Calculated properties

| Formula | Symmetry | Functional | Volume [Å³ per atom] | observed |
|---|---|---|---|---|
| Y4AlCl5 | C2/m | r2SCAN | 27.7 | - |
| Mg3 O8 Sn5 | P4mm | rVV10 | 17.3 | - |
| Sc8Hf2Zr | P-1 | PET-OMat-S (machine-learned potential) | 23.9 | - |
| Mo1 Si1 Zr1 | Pnma | MACE-MPA-0 (machine-learned potential) | 17.0 | - |
| InGa3AlP5 | Cm | r²SCAN+D4 | 21.1 | - |
| Au2 Nb1 Zr5 | P-4m2 | PBEsol | 19.7 | - |
| Al1 In4 N3 P2 | R3m | PET-OMat-S (machine-learned potential) | 18.6 | - |
| platinum diselenide (PtSe2) | Pa-3 | HSE06 | 19.4 | PtSe2 (P-3m1): volume = 20.18 Å³/atom (diffraction) |